DFT results

ordered LiCl₀.₇₅Br₀.₂₅ (space group R3̄m, rhombohedral), (112̄0)-oriented surface, 5.6-Å-thick slab / DFT-PBE / EA 1.91 eV
ordered GaP₀.₅Sb₀.₅ (space group Pmn2₁, orthorhombic), (110)-oriented surface, 10.7-Å-thick slab / MS2 (remark: doubtful: it includes the strain energy of another functional's geometry) / γ_surf 0.50 J m⁻²
InBi (space group P4/nmm), (100) surface, 9.8 Å film / DFT-PBE (remark: doubtful: it includes the strain energy of another functional's geometry) / γ_surf 0.37 J m⁻²
2H graphite (carbon), neutral fluorine interstitial defect, periodic cell with 36 atoms / DFT (r2SCAN) (remark: doubtful: the moment doesn't fit the electron count, so bands are partly filled on this k-mesh) / total spin magnetic moment of the cell 0.556 μB / largest local magnetic moment (spin contribution) 0.068 μB
L12 PtAu3 (space group Pm-3m) / CHGNet 0.3.0 (machine-learned potential) / Voigt–Reuss–Hill shear modulus 10.83 GPa / E_Hill 31.78 GPa / mixing energy relative to Pt and Au in the Fm3̄m structure 30.76 meV atom⁻¹ / νH 0.467 / speed of sound (longitudinal, polycrystalline) 3.069 km s⁻¹ / transverse sound velocity vt of the polycrystalline aggregate 0.761 km s⁻¹
ordered Mg₀.₂₅Zn₀.₇₅Sn₀.₅Si₀.₅N₂ (space group C2, monoclinic) / PET-MAD-S 1.6 (machine-learned potential) / compression modulus 166 GPa
antiperovskite Sr3PbO (space group Pm-3m) / DFT-PBE / avg. NN distance rNN 2.814 Å / cell parameter a 5.198 Å / mean bond length at the Sr site for 2-fold coordination 2.599 Å [lab value: a = 5.151 Å (cubic antiperovskite)]
Ru₃Ir (space group Imm2, orthorhombic), (100)-oriented surface, 6.7-Å-thick slab / DFT-PBEsol / avg. NN distance rNN 2.572 Å / height difference between the highest and lowest nuclei in the film 5.162 Å / separation of the closest pair of atoms 2.567 Å
W2SSe3 (space group P3m1), Sb substituting for Se (site 2 of 3), 1 in 12 / hybrid DFT (HSE06) / calculated maximum bandgap in the neighbourhood of the Fermi energy 1.005 eV / calculated HOMO-LUMO gap 0.000 eV
InScO₃ (space group R3c, rhombohedral) / DFT (r2SCAN) / elastic constant C44 76.88 GPa / νH 0.317 / speed of sound (longitudinal, polycrystalline) 7.091 km s⁻¹ / transverse sound velocity vt of the polycrystalline aggregate 3.673 km s⁻¹ / Debye temperature from elastic wave velocities 531.4 K
antifluorite magnesium germanide (space group Fm3̄m, cubic), (111)-oriented surface, 18.4-Å-thick slab / HSE06+D3(BJ) / calculated minimum direct energy gap 1.432 eV [lab value: bulk Mg2Ge (fluorite, Fm-3m): smallest direct gap 1.6 eV (Γ15 to Γ1 transition, from optical spectra)]
W₂MoSi₆ (space group Fmmm, orthorhombic), neutral silicon vacancy (next to 1 Mo, 5 Si and 4 W), 27-site supercell, all Δμ = 0 relative to the elemental phases / DFT-PBE / formation energy 2.69 eV
Fe₄MnCo₂Pt (space group P4/mmm, tetragonal) / DFT-PBE / mass per unit volume 10.01 g/cm3 / avg. NN distance rNN 2.475 Å / cell parameter a 5.842 Å / c-axis lattice parameter 2.873 Å / mean bond length at the Co site for 8-fold coordination 2.518 Å / mean bond length at the Mn site for 8-fold coordination 2.434 Å
ordered Ge₀.₅Sn₁.₅SiN₄ (space group Pm, monoclinic) / PET-OMAD-S (machine-learned potential) / formation enthalpy -0.27 eV/atom
TiSnS2Se2, Bi substituting for Sn in a sheet, 25% Bi / DFT-PBEsol / DOS within ~0.4 eV of EF 0.225 states/eV per atom
Cs2SnBrCl5 (space group I4mm), (100) surface, 7.4 Å film / DFT-PBEsol / γ_surf 0.09 J m⁻²
ilmenite-type lithium tantalate / PET-OMAD-S (machine-learned potential) / compression modulus 88 GPa [lab value: LiTaO3 (trigonal, R3c): bulk modulus 126.36 GPa (298 K, Hill average of measured adiabatic single-crystal elastic constants)]
ordered SnS₁.₅Se₀.₅ (space group C2/m, monoclinic) / DFT (LDA) (remark: doubtful) / CBM effective mass 0.44 m_0
LaPtGe (space group I4₁md, tetragonal), (110)-oriented surface, 7.6-Å-thick slab / DFT-PBE / DOS within ~0.2 eV of EF 0.742 states/eV per atom
ordered CdTe₀.₃₇₅S₀.₁₂₅Se₀.₅ (space group R3m, rhombohedral) / Stillinger-Weber (force field) / Voigt–Reuss–Hill shear modulus 26.27 GPa / E_Hill 66.89 GPa / elastic constant C11 85.25 GPa / elastic constant C12 31.65 GPa / elastic constant C13 29.31 GPa / elastic constant C33 91.53 GPa
ScYN₂ (space group P3m1, trigonal), cadmium at the scandium position (site 2 of 3), substitution level 1/9 / DFT-PBE / cell parameter a 3.356 Å / c-axis lattice parameter 16.32 Å / average distance from the impurity site to the 6 nearest atoms 2.475 Å / ΔV/V (per-atom volumes) 1.128 %
titanium nitride (TiN), (110)-oriented surface, 9.0-Å-thick slab / WC / DOS within ~0.2 eV of EF 0.395 states/eV per atom
NbV₃O₈ (space group C2/m, monoclinic), ruthenium at the niobium position, substitution level 1/4 / DFT (r2SCAN) (remark: doubtful) / DOS within ~0.4 eV of EF 0.364 states/eV per atom / spin polarisation of the electronic states near the Fermi level 99.35 % / total spin magnetic moment of the cell 13 μB / largest local magnetic moment (spin contribution) 1.093 μB
manganese diboride (MnB₂) (space group P6/mmm, hexagonal), neutral manganese vacancy, periodic cell with 24 atoms / DFT-PBE / DOS within ~0.4 eV of EF 0.307 states/eV per atom / spin polarisation of the electronic states near the Fermi level 18.84 % / total spin magnetic moment of the cell 3.799 μB / largest local magnetic moment (spin contribution) 2.322 μB